According to DFT (PBEsol), ScInAlN3 (space group P3m1) has an average electron effective mass of 0.52 m0.

According to DFT (r2SCAN), Zn₂Si (space group P3̄m1) (lattice parameters set to Zn₂Ga values) has a ρλ perpendicular to the c-axis of 6.375 10⁻¹⁶ Ω m² and a ρ_0 × λ (∥ c) of 8.996 10⁻¹⁶ Ω m².

In experiments on Ca6SiGeO2 (alloy, Pnma), the band gap is 0.84 eV (diffuse reflectance). According to DFT (r2SCAN), Ca₆SiGeO₂ (space group Imm2) has a theoretical electronic band gap of 0.34 eV.

When SrGeO3 (C2/c) is measured, the volume is 15.91 Å³/atom (293 K, diffraction). At the MACE-MPA-0 (machine-learned potential) level, cubic strontium metagermanate shows a volume per atom of 11.4 Å³/atom.

At the HSE06+D3 level, GaBNAs (space group P-6m2) (-3% biaxial strain in the (0001) plane) shows a volume per atom of 15.7 Å³/atom.

According to rVV10, ordered GaSe₀.₅S₀.₅ (space group R3m) (+1% axial strain in the [11̄00] direction) has a volume per atom of 24.1 Å³/atom.

At the DFT (r2SCAN) level, Sn₅SiP₆ (space group Cm) (remark: doubtful: it includes the strain energy of another functional's geometry) shows a formation energy of 0.02 eV per atom.

According to optB88-vdW, ZrTeS₄ (space group P2/m) has a theoretical electronic band gap of 1.03 eV.

According to DFT (r2SCAN), Cs2NaLiTeSe (space group I212121) has a one-third of the trace of the high-frequency dielectric tensor of 3.966 and a long-wavelength index of refraction (isotropic average) of 1.992.

According to hybrid DFT (HSE06), WSi (space group P4/nmm) (-1% axial strain in the [100] direction) (remark: without LO-TO splitting) has a highest Γ-point phonon frequency of 401 1/cm.

At the hybrid DFT (HSE06) level, ordered SnS₁.₅Te₀.₅ (space group P3m1) shows an electronic DOS in a window of about ±0.2 eV centered on the Fermi energy of 0.199 states/eV per atom.

According to LDA (VWN), PtAlO₂ (space group R3̄m) has an electronic DOS in a window of about ±0.2 eV centered on the Fermi energy of 0.145 states/eV per atom.

At the DFT (r2SCAN) level, BaAu2Ga2 (space group I4/mmm) shows an electronic DOS in a window of about ±0.2 eV centered on the Fermi energy of 0.531 states/eV per atom.

At the rVV10 level, PdGeS2Se (space group C2/m) shows a bulk modulus B of 30 GPa.

According to DFT (PBEsol), LaYCu₂Ga₆ (space group Amm2) has a theoretical electronic band gap of 0.00 eV.

At the HSE06+D3(BJ) level, C₂MgN₂S₂ (space group P2₁/c) shows a theoretical lowest direct band-gap energy E_dir of 4.733 eV and a hole eff. mass (directional harmonic avg.) of 2.011 m0.

According to SevenNet-l3i5 (machine-learned potential), InGa₂BN₄ (space group R3m) has a formation energy of -0.16 eV per atom.

According to DFT (PBEsol), Sc₃ZnAl₃Ge₂ (space group P6̄2m) has a room-temperature resistivity of 42.6 μΩ·cm.

At the DFT (r2SCAN) level, NiZnAl4 (space group I41/amd) shows a unit cell dimension a of 5.818 Å, a unit cell dimension c of 11.35 Å, a density of 4.011 g/cm3 and a mean NN distance of 2.459 Å.

According to DFT (PBEsol), pyrite-type palladium dinitride (space group Pa3̄) has a softest optical mode frequency at q = 0 (negative if unstable) of 169.6 1/cm.

According to DFT (PBEsol), Ba₂Au (space group P3̄m1) has a softest optical mode frequency at q = 0 (negative if unstable) of 61.80 1/cm, a phonon-limited basal-plane resistivity at 300 K of 32.63 μΩ·cm, a ρ_c (phonon-limited, 300 K) of 31.48 μΩ·cm, an electron-phonon coupling strength λ of 0.293 and an electronic mean free path at T = 300 K of 8.341 nm.

According to DFT (r2SCAN), Mg₂HgCd₃S₃Te₃ (space group P31m) has a volume per atom of 29.5 Å³/atom.

At the DFT (r2SCAN) level, Sn₃SbO₄F₃ (space group R3) shows a static dielectric constant of 17.6.

Experiment gives GaAs (sphalerite, F-43m) a band gap of 1.42 eV (298 K). At the M06-SX level, SC16 GaAs (space group Pa-3) shows a theoretical electronic band gap of 0.17 eV.